Simulation summary

| Compound | Space group | Functional | Superconducting transition temperature from anisotropic Eliashberg theory with the r2SCAN functional [K] | measured |
|---|---|---|---|---|
| B2 Rh3 Y1 | #191 | anisotropic Eliashberg theory in r2SCAN | 5.6 | - |
| Ba2 Cd1 | #139 | anisotropic Eliashberg theory in r2SCAN | 0.2 | - |
| Au2 Y1 | #139 | anisotropic Eliashberg theory in r2SCAN | 0.0 | - |
| ordered Ta₀.₅Nb₀.₅C | #166 | anisotropic Eliashberg theory in r2SCAN | 12.9 | - |
| Au2 Si2 Sr1 | #139 | anisotropic Eliashberg theory in r2SCAN | 0.8 | - |
| Ge3 Hf3 Mo2 Re1 | #38 | anisotropic Eliashberg theory in r2SCAN | 10.7 | - |
| Cu4 K1 Se3 | #123 | anisotropic Eliashberg theory in r2SCAN | 0.0 | - |
| Cd1 La1 Mg1 | #187 | anisotropic Eliashberg theory in r2SCAN | 3.9 | - |
| MoB3 | R-3m | anisotropic Eliashberg theory in r2SCAN | 1.2 | - |
| Ge2 Hf3 Rh3 Si1 | #189 | anisotropic Eliashberg theory in r2SCAN | 6.4 | - |
| P2 Sn1 Y1 | #166 | anisotropic Eliashberg theory in r2SCAN | 2.7 | - |
| Mg2IrH2 | Cmcm | anisotropic Eliashberg theory in r2SCAN | 0.0 | - |
| ordered LiHg₀.₅Cd₀.₅ | #225 | anisotropic Eliashberg theory in r2SCAN | 1.2 | - |
| CuSe2 | Pa-3 | anisotropic Eliashberg theory in r2SCAN | 2.1 | superconducting temperature = 2.4 K (pyrite, synthesized under high pressure) |
| C2 Hf1 Ta1 | #166 | anisotropic Eliashberg theory in r2SCAN | 3.8 | - |
| Li4Si | I4/m | anisotropic Eliashberg theory in r2SCAN | 0.0 | - |
| Rh4InAs3 | Imm2 | anisotropic Eliashberg theory in r2SCAN | 0.0 | - |
| Co1 Nb4 Si1 | #124 | anisotropic Eliashberg theory in r2SCAN | 6.4 | superconducting temperature = 6 K |
| As2 Ir2 Rb1 | #139 | anisotropic Eliashberg theory in r2SCAN | 0.0 | - |
| Co1 Pt3 Se6 Tl2 | #164 | anisotropic Eliashberg theory in r2SCAN | 0.0 | - |
| Sb1 Tl2 | #189 | anisotropic Eliashberg theory in r2SCAN | 3.0 | - |
| Pd2AgH2 | P3m1 | anisotropic Eliashberg theory in r2SCAN | 0.6 | - |
| Zr2ReTc3 | R-3m | anisotropic Eliashberg theory in r2SCAN | 21.3 | - |
| Tl2In | I4/mmm | anisotropic Eliashberg theory in r2SCAN | 3.9 | - |
| Ta1 Tc2 Zr1 | #225 | anisotropic Eliashberg theory in r2SCAN | 1.2 | - |
| Lu1 Rh2 Y1 | #123 | anisotropic Eliashberg theory in r2SCAN | 0.0 | - |
| Al1 Ge2 Nb12 Sb1 | #202 | anisotropic Eliashberg theory in r2SCAN | 25.3 | - |
| Tc2AlSi2 | I4/mmm | anisotropic Eliashberg theory in r2SCAN | 7.7 | - |
| D019 Ti₃Al | - | anisotropic Eliashberg theory in r2SCAN | 0.0 | - |
| Zr4Nb5WAl2 | Amm2 | anisotropic Eliashberg theory in r2SCAN | 18.8 | - |
| ScZrS2 | P63/mmc | anisotropic Eliashberg theory in r2SCAN | 0.0 | - |
| H1 Li1 Pd1 | #109 | anisotropic Eliashberg theory in r2SCAN | 3.0 | - |